Simulation summary

Calculations on WMoSe₂S₂ (P6̄m2, hexagonal) with HSE06+D3 yield a calculated minimum direct energy gap of 1.06 eV, a volumetric mass density of 7.74 g/cm³ and a formation energy ΔEcp relative to the most competing phases of 57 meV per atom. In experiments on WMoSe2S2 (alloy, P63/mmc), the optical gap is 1.74 eV (nanostructure, UV-Vis absorbance).
Calculations on GeBr₂Cl₂ (F4̄3m, cubic) with HSE06 hybrid DFT yield a calculated minimum direct energy gap of 3.54 eV and a calculated energy gap including spin-orbit interaction of 3.44 eV.